First-principles data

1. Zr$_2$PtGe, (010)-cut slab, around 8 Å in thickness, indices relative to the ordered structure's axes, outermost Pt exchanged for Pd: DFT-HSE06 calculated E$_g$ 0.00 eV
2. BiIn$_2$GaS$_6$(010) surface [P2$_1$/m], film 5.7 angstroms in thickness: HISS+SOC calculated E$_g$ 2.33 eV
3. Al$_2$MoO$_6$(100) surface [P4$_2$/mnm], film 6.7 angstroms in thickness: MS1 calculated E$_g$ 0.93 eV
4. Pt5Ni [Cmmm]: rMS-RPBEl calculated E$_g$ 0.00 eV
5. ScPdAu$_4$ [C2/m]: DFT-r2SCAN calculated E$_g$ 0.00 eV
6. 1T-TiSSe [P3m1], sheet, 3 layers: rev-vdW-DF2 calculated E$_g$ 0.00 eV
7. Ca$_2$HfO$_4$ [Pbam]: DFT-HSE06 calculated E$_g$ 5.48 eV
8. BaFe$_2$Se$_4$ [I4/m]: DFT-PBEsol (remark: not the ground state; doubtful) calculated E$_g$ 0.00 eV
9. In$_4$AlPSb$_4$ [I$\bar{4}$m2]: MS-B86bl (remark: doubtful: the gap is so narrow that the bands may be crossed or inverted) calculated E$_g$ 0.09 eV
10. PbSnO3 [C2/m], (100) surface, 12.6 Å film: DFT-HSE06 calculated E$_g$ 3.17 eV; vs lab value: bulk PbSnO3 (Fd-3m): band gap 2.8 eV (powder, UV-vis diffuse reflectance)
11. Mn2Hg5, (100) film, about 10 Å thick: PBEsol+DMFT calculated E$_g$ 0.00 eV
12. Sr8RhAu2 [C2/m], (110) surface, 7.6 Å film: r2SCAN+SOC calculated E$_g$ 0.00 eV